## monoclinic C28H22O2S4 (P2_1/c)
r²SCAN+D3(BJ) results
volume per atom: 10.5 A^3/atom
measured: volume 10.96 Å³/atom (173 K, diffraction)

## C8H14O4 (P1), at 1 GPa
PBEsol+D3 results
remark: doubtful
direction-averaged hole mass mh (harmonic mean): 3.583 mₑ

## monoclinic Zn2Si2P3Sb (C2)
DFT (PBEsol) results
theoretical bandgap energy: 0.79 eV

## monoclinic W2VS3Se3 (Cm), -1.5% biaxial strain in the (100) plane
DFT-LDA results
near-Fermi-level density of states (DOS, window half-width ≈ 0.2 eV): 0.390 states/eV per atom

## RhNi7 (Fm-3m)
r²SCAN-L results
magnetization M: 0.70 μB/atom

## rhombohedral Ta6Al7 (R-3m), -1% uniaxial strain along [11-20]
optPBE-vdW results
volume per atom: 16.3 A^3/atom

## rhombohedral LaYSbBi (R3m)
WC results
near-Fermi-level density of states (DOS, window half-width ≈ 0.2 eV): 0.158 states/eV per atom
mean carrier speed at the Fermi energy: 5.704 10⁵ m/s

## orthorhombic barium dititanate (Pnma), +1.5% biaxial strain in the (100) plane, other dimensions held
B3PW91 results
theoretical Eg (direct): 4.925 eV